DFT results

Crystal; Symmetry; Case; Functional; Remark; Result; measured
calcium hafnium sulfide Ca6HfS8; Fm-3m, no. 225; uniaxially strained by +1.5% along [111]; HSE06; -; V/N 24.3 Å^3/atom; -
strontium hafnium hydride Sr2HfH8; C2/m, no. 12; -; MACE-MPA-0 (machine-learned potential); -; softest optical mode frequency at q = 0 (negative if unstable) -458.8 cm-1; -
In3Al4As4Bi3; R3m, no. 160; -; PET-OMat-S (machine-learned potential); -; enthalpy of formation -0.12 eV per atom; -
Cs2FeSe2O6; R-3m, no. 166; -; r2SCAN; -; maximum atom-resolved spin moment 3.612 μB; -
MgZn2Se3; I-4m2; -; r2SCAN; -; average electron effective mass 0.16 mₑ; -
MgLu2B6; P63/mmc; -; PBEsol; -; V/N 10.5 Å^3/atom; -
magnesium cadmium zinc sulfide Mg2Cd2ZnS5; R3m, no. 160; -; MACE-MPA-0 (machine-learned potential); without LO-TO splitting; highest-frequency Γ mode without LO–TO splitting 342 cm-1; -
barium indium silicide BaIn6Si2; P4/mmm, no. 123; -; r2SCAN+SOC; -; V/N 26.0 Å^3/atom; -
C4H6O2; P21/c, no. 14; pressurized to 1.5 GPa; rVV10; -; V/N 7.7 Å^3/atom; C4H6O2 (P21/c) at ambient pressure: volume 8.96 Å³/atom (180 K, diffraction)
Heusler MnCo2Si; Fm-3m, no. 225; biaxially strained by +2.4% in the (001) plane; PET-OMat-S (machine-learned potential); -; V/N 11.4 Å^3/atom; unstrained MnCo2Si (Fm-3m): volume 11.09 Å³/atom (diffraction)
H4MnNBr3; P63, no. 173; -; PBEsol; "not the ground state; doubtful"; average electron effective mass 1.82 mₑ; -
Ge8H24N6NiO4; P-1, no. 2; -; MN15-L; doubtful; orientationally averaged effective hole mass (harmonic average) 3.381 mₑ; -
NbCu3; Pm-3m; on the lattice of NbRu3; r2SCAN; -; "mean Fermi velocity ⟨vF⟩ 3.242 10⁵ m/s; spin polarisation near the Fermi level -24.78 %"; -
sodium yttrium bismuth telluride Na2YBiTe4; P2/m, no. 10; -; MACE-MPA-0 (machine-learned potential); -; softest optical mode frequency at q = 0 (negative if unstable) 37.12 cm-1; -
yttrium selenide YSe; P63mc, no. 186; -; r2SCAN; -; V/N 31.8 Å^3/atom; YSe (Fm-3m): volume 23.19 Å³/atom (diffraction)
WNi2 intermetallic; I4/mmm, no. 139; -; r2SCAN; doubtful: the cell is unstable against strain in DFT; "C11 274.6 GPa; C12 322.1 GPa; C13 208.3 GPa; C33 475.2 GPa; C44 110.7 GPa"; -
sodium bismuth titanium oxide NaBiTi2O6; C2/c, no. 15; -; AM05; -; V/N 15.5 Å^3/atom; -
Si2H2Cl4; P21/c, no. 14; uniaxially strained by +0.5% along [001]; HSE06; -; calculated energy band gap 5.80 eV; -
C6H8Cl2N2Pd; P2/c, no. 13; biaxially strained by +2% in the (010) plane; rVV10; -; V/N 11.7 Å^3/atom; unstrained C6H8Cl2N2Pd (P2/c): volume 11.60 Å³/atom (296 K, diffraction)
NbTi2S2Se4; P3m1, no. 156; -; MACE-MPA-0 (machine-learned potential); doubtful: it includes the strain energy of another functional's geometry; enthalpy of formation -1.00 eV per atom; -
BaSrLa2CoTe2O12; R3, no. 146; -; MACE-MPA-0 (machine-learned potential); -; V/N 13.8 Å^3/atom; -
Ti2Co3Ni2Al3 intermetallic; P4mm, no. 99; uniaxially strained by +4.5% along [100]; r2SCAN; -; calculated energy band gap 0.00 eV; -
Ta4V5 intermetallic; I4/mmm, no. 139; -; HSE06; -; calculated energy band gap 0.00 eV; -
LaErNi4Ga2 intermetallic; P-6m2, no. 187; -; r2SCAN; -; V/N 17.1 Å^3/atom; -
Cr3Co intermetallic; Pm-3n, no. 223; -; PET-OMat-S (machine-learned potential); -; "Voigt–Reuss–Hill shear modulus 104.8 GPa; Hill Young's modulus EH 271.8 GPa; C11 415.2 GPa; C12 126.7 GPa; C44 84.48 GPa; isotropic Poisson ratio (VRH) 0.297"; -
CrPd9Au2; P4/mmm; -; mBEEF; -; net magnetization 0.31 μB/atom; -
TaRhAu intermetallic; I4mm, no. 107; -; PBEsol; -; V/N 16.0 Å^3/atom; -
rubidium cesium niobium oxide Rb2CsNbO4; Ama2, no. 40; -; vdW-DF2; doubtful: it includes the strain energy of another functional's geometry; enthalpy of formation -2.47 eV per atom; -
hafnium tantalum germanide HfTaGe; P4/nmm, no. 129; pressurized to 2.5 GPa; PBEsol; -; V/N 17.6 Å^3/atom; -
skutterudite LaOs4As12; -; pressurized to 9 GPa; r2SCAN; -; "lattice parameter a 8.424 Å; crystal density 9.992 g/cm^3; mean nearest-neighbour distance 2.470 Å; shortest La nearest-neighbour distance 3.207 Å; longest La bond length in the first coordination shell 3.207 Å; ΔV/V -5.287 %"; LaOs4As12 (Im-3) at ambient pressure: a = 8.544 Å
Tl2RbAsF6; Fm-3m, no. 225; -; HSE06; -; enthalpy of formation -2.07 eV per atom; -
tin lead silicide Sn2PbSi5; Cmm2, no. 35; -; GFN1-xTB (tight binding); -; softest optical mode frequency at q = 0 (negative if unstable) 36.73 cm-1; -